Calculations on orthorhombic Sb2Se3 in Pnma (+1% uniaxial strain along [001]) with HSE06+D3 yield a volume of 28 A^3/atom. Experimentally, unstrained Sb2Se3 (Pnma) has a volume of 26.92 Å³/atom (diffraction).
With DFT-PBEsol, we obtain for B5P3Sb2 in R3m (+2% biaxial strain in the (0001) plane) a volume of 14 A^3/atom.
Calculations on hexagonal NiTiGe in P-6m2 with AM05 yield a volume of 13 A^3/atom.
With DFT-r2SCAN, we obtain for tetragonal HgNa2Se2 in I4/mmm (-0.8% (001) biaxial strain) a volume of 29 A^3/atom.
With DFT-r2SCAN, we obtain for tetragonal In2ScYN4 in P4mm (+1% (001) biaxial strain) a volume of 13 A^3/atom.
With DFT-r2SCAN, we obtain for In3BN3P in P3m1 a volume of 15 A^3/atom.
With DFT (LDA), we obtain for trigonal Mg2B in P-3m1 a volume of 15 A^3/atom.
Calculations on AgZnAsSe4 in I-4 with DFT-r2SCAN yield a volume of 25 A^3/atom.